Task: estimate the PBE result for ZrNbN2 (P-6m2) (+1.2% uniaxial strain along [11-20]).
Answer: lattice constant c 5.561 Å, density 7.700 g/cm³, mean distance to the nearest neighbour 2.230 Å, shortest distance from Zr to its first shell of neighbours 2.288 Å, longest distance from Zr to its first shell of neighbours 2.299 Å and mean transverse strain -0.279 %

As measured, CsH (Fm-3m) has a = 6.389 Å (rock-salt) and a density of 3410 kg/m³, or 3.41 g/cm³ (298 K).
Task: estimate the PBEsol result for B1 cesium hydride.
Answer: lattice constant a 6.260 Å, density 3.627 g/cm³ and mean distance to the nearest neighbour 3.130 Å

Task: estimate the AM05 result for Cd3PbSe4 (Amm2).
Answer: energy of formation -0.48 eV/atom

Task: estimate the PET-OMat-S (machine-learned potential) result for NbWCr2N2 (P4mm).
Answer: bulk modulus 302 GPa

Q: What does PBEsol give for tetragonal ordered Cd0.5Zn0.5C2N2S2 (I-4, No. 82) (+2.4% strain applied along the [001] axis) (remark: doubtful)?
A: The mean electron mass is 2.53 m_e.

Task: estimate the LDA result for orthorhombic Ag3Cu3Sn2 (Pmm2, No. 25) (-0.75% isotropic strain within the (100) plane).
Answer: volume 15.5 Å³/atom

Task: estimate the LDA result for monoclinic LaY5Al2O12 (Cm, No. 8) (applied [001]–[010] shear of +2.25%).
Answer: mean electron mass 0.49 m_e

Q: What does PBE give for orthorhombic GeSb2SeTe3 (Imm2, No. 44)?
A: The volume is 32.3 Å³/atom.

Q: What does PBEsol give for trigonal ordered Hg0.25Zn0.75S0.5Te0.5 (P3m1, No. 156) (-1.5% isotropic strain within the (0001) plane)?
A: The energy relative to the unstrained cell is 3.750 meV/atom and the mean in-plane stress, positive in tension is -1.539 GPa.

Task: estimate the r2SCAN result for trigonal ordered Ta0.5Nb0.5MoC (P3m1, No. 156).
Answer: energy of formation -0.40 eV/atom

Task: estimate the LDA result for Ti2SiSn (Pmmm).
Answer: density of states within about 0.2 eV of the Fermi level 0.661 states/eV per atom

Experiment gives Ni3TeO6 (R3) an optical gap of 2.6 eV (roughly, the onset of strong interband transitions, at 4.2 and 300 K, from optical transmittance, on a single crystal).
Q: What does SCAN give for Ni3TeO6 (R3) (-1% biaxial strain in the (0001) plane)?
A: The calculated band gap is 1.64 eV.